{"formula": "InGa2BSb4", "sg": "Pm", "xc": "MACE-MPA-0 (machine-learned potential)", "lowest optical-branch frequency at the BZ center (negative for an imaginary mode) [cm^-1]": 35.61}
{"formula": "kotulskite (PdTe)", "sg": "P6_3/mmc", "case": "(10-10) plane strained biaxially by -2.4%", "xc": "HSE06", "average volume per atom [Å³ per atom]": 21.0, "experiment": "unstrained PdTe (P63/mmc): volume = 21.17 Å³/atom (diffraction)"}
{"formula": "RbVN2", "sg": "Fd-3m", "xc": "PBEsol+SOC", "incompressibility [GPa]": 111}
{"formula": "Ca3SiO", "sg": "Imma", "xc": "SevenNet-0 (machine-learned potential)", "E_form [eV/atom]": -1.49}
{"formula": "Ti5TaAu2", "sg": "P-4m2", "xc": "PBEsol", "C33 [GPa]": 322.4, "C44 [GPa]": 76.84, "polycrystalline Poisson's ratio ν (Hill average)": 0.271, "isotropic aggregate VP [km s⁻¹]": 5.227, "S-wave velocity of the polycrystalline material [km s⁻¹]": 2.931, "Debye temperature from elastic constants [K]": 383.7}
{"formula": "triclinic Mg2V2O7", "case": "(010) plane strained biaxially by -2%", "xc": "r2SCAN", "static dielectric constant": 11.3, "experiment": "unstrained Mg2V2O7 (P-1): static permittivity = 10.5 (polycrystal, microwave dielectric measurement)"}
{"formula": "SrCdZn", "sg": "P4/nmm", "xc": "MS1", "remark": "doubtful: it includes the strain energy of another functional's geometry", "E_form [eV/atom]": -0.23}
{"formula": "Sc2TaNbGe2", "sg": "P-4m2", "xc": "optB86b-vdW", "E_form [eV/atom]": -0.64}
{"formula": "IrOCl", "sg": "P3m1", "xc": "HSE06+D3", "average volume per atom [Å³ per atom]": 14.7}
{"formula": "Sr2FeCuO6", "sg": "R-3", "xc": "MACE-MPA-0 (machine-learned potential)", "remark": "doubtful", "incompressibility [GPa]": 119}
{"formula": "β-PdCu", "case": "(111)-plane biaxial strain: -1.5%, cell clamped out of plane", "xc": "HSE06", "remark": "without LO-TO splitting", "highest Γ-point phonon frequency [cm^-1]": 227}
{"formula": "Li2H6PtO6", "sg": "P-3", "case": "(0001) plane strained biaxially by -1.5%", "xc": "QSGW", "calculated energy gap [eV]": 6.55}
{"formula": "KGeSb", "sg": "P3m1", "xc": "LDA", "remark": "doubtful: the gap is so narrow that the bands may be crossed or inverted", "calculated min. direct gap [eV]": 0.214}
{"formula": "TaSi", "sg": "Cmcm", "xc": "HISS", "remark": "without LO-TO splitting", "highest Γ-point phonon frequency [cm^-1]": 484}
{"formula": "Co4Ni", "sg": "Immm", "xc": "WC", "magnetic moment per atom [μ_B/atom]": 1.44}
{"formula": "corundum-type V2O3", "sg": "R-3c", "xc": "LDA", "magnetic moment per atom [μ_B/atom]": 0.45}
{"formula": "PdCu4", "sg": "I4/m", "xc": "r2SCAN+SOC", "average volume per atom [Å³ per atom]": 12.2, "experiment": "PdCu4 (P42/m): volume = 12.44 Å³/atom (diffraction)"}
{"formula": "Li4H2O2BrCl", "sg": "Pm", "xc": "LC-ωPBE", "calculated min. direct gap [eV]": 10.48}
{"formula": "Zn5Ag", "sg": "P4/mmm", "xc": "PET-OMat-S (machine-learned potential)", "lowest optical-branch frequency at the BZ center (negative for an imaginary mode) [cm^-1]": 40.54}
{"formula": "27R-SiC", "sg": "R3m", "case": "+3% uniaxial strain along [1-100], other dimensions held", "xc": "HSE06", "remark": "without LO-TO splitting", "highest Γ-point phonon frequency [cm^-1]": 960, "experiment": "unstrained SiC (3-layer polytype, F-43m): highest zone-centre phonon = 795 cm⁻¹ (Raman)"}
{"formula": "cubic YOH", "sg": "F-43m", "xc": "PBEsol", "highest Γ-point phonon frequency of the simulation cell [cm^-1]": 1079}
{"formula": "ordered SnS0.5Se1.5", "sg": "Pm", "xc": "r2SCAN+D3(BJ)", "calculated energy gap [eV]": 1.01}
{"formula": "Na2MoBr6", "sg": "R-3", "case": "uniaxial ε_[11-20] = -4.5%, ε⊥ = 0", "xc": "PBEsol+SOC", "near-Fermi-level density of states (DOS, window half-width ≈ 0.2 eV) [states/eV per atom]": 0.570, "max. atomic spin moment ms [Bohr magnetons]": 1.682, "max. abs. orbital moment on a single atom [Bohr magnetons]": 0.147}
{"formula": "Na2HfF6", "sg": "P-62m", "xc": "PBEsol", "static dielectric constant": 10.1}